First-principles data

[HSE06+D3] HfS3 (hafnium trisulphide) [P2_1/m, No. 11], +1% uniaxial strain along [010], other dimensions held: calculated E_g (direct) = 2.043 eV, E_strain = 0.921 meV/atom, axial stress under uniaxial loading (tensile positive) = 1.587 GPa; vs expt.: HfS3 (monoclinic ZrSe3-type, P21/m): smallest direct gap = 2.3 eV (nanostructure, UV-vis-NIR absorption)
[PET-OMat-S (machine-learned potential)] Mn2Au4Pd3 [C2/m, No. 12] (remark: not the ground state; without LO-TO splitting): maximum zone-center phonon frequency (no LO-TO splitting) = 175 1/cm
[DFT (PBEsol)] CsSrCO3F [P-6m2, No. 187], -3% biaxial strain in the (11-20) plane: CBM effective mass = 0.51 m_e
[DFT (PBEsol)] Na2ScSbSe4 [P2/m, No. 10] (remark: without LO-TO splitting): maximum zone-center phonon frequency (no LO-TO splitting) = 249 1/cm
[SCAN+rVV10] ordered InTe0.5Se0.5 [Fmmm, No. 69], -0.75% biaxial strain in the (010) plane: V/N = 29.8 Å³/atom
[DFT (r2SCAN)] AlCo5Ni4 [P3m1, No. 156]: D(E) averaged from about 0.2 eV below to about 0.2 eV above E_F = 0.750 states/eV per atom, spin polarization near the Fermi level = -59.74 %, max. atomic spin moment m_s = 1.895 Bohr magnetons
[DFT (r2SCAN)] Li2BaAsP [I4mm, No. 107]: lattice parameter a = 4.492 Å, unit-cell parameter c = 10.38 Å, density = 4.075 g/cm3, mean nearest-neighbour (NN) spacing = 2.693 Å
[hybrid DFT (HSE06)] MgCdHg2Se4 [P3m1, No. 156], -1% biaxial strain in the (0001) plane: calculated E_g (direct) = 0.577 eV
[PBEsol+D3(BJ)] CsAuTeSe2 [C2/c, No. 15]: calculated energy band gap = 0.52 eV
[PET-OMat-S (machine-learned potential)] Sc8Fe2InGa5 [I4/mmm]: E_f = -0.47 eV atom⁻¹
[MS2] BaAl2O4 [P6322], -1.2% uniaxial strain along [0001]: E_strain = 1.382 meV/atom, axial stress under uniaxial loading (tensile positive) = -2.425 GPa
[mBJ] Rb2MoOCl5 [I4mm, No. 107], +2% biaxial strain in the (110) plane: calculated energy band gap = 2.00 eV